| Formula | Symmetry | System | Functional | Calculated minimum direct band gap [eV] | measured |
|---|---|---|---|---|---|
| cubic MgO | Fm-3m | under biaxial strain of -1% in the (110) plane | r2SCAN+rVV10 | 5.864 | unstrained MgO (Fm-3m): band gap 7.8 eV (direct) |
| tetragonal GaBAs2 | P-4m2 | - | HSE06@PBE | 1.306 | - |
| tetragonal ordered Mg0.5Zn0.5O | P4/mmm | under biaxial strain of -1.2% in the (001) plane | HSE06@PBE | 4.660 | Mg0.5Zn0.5O (alloy, P63mc): band gap 4.5 eV (film) |
| rutile SnO2 | P4_2/mnm | relaxed from the Pnnm structure | GGA-PBEsol | 0.876 | band gap 3.5 eV (rutile) |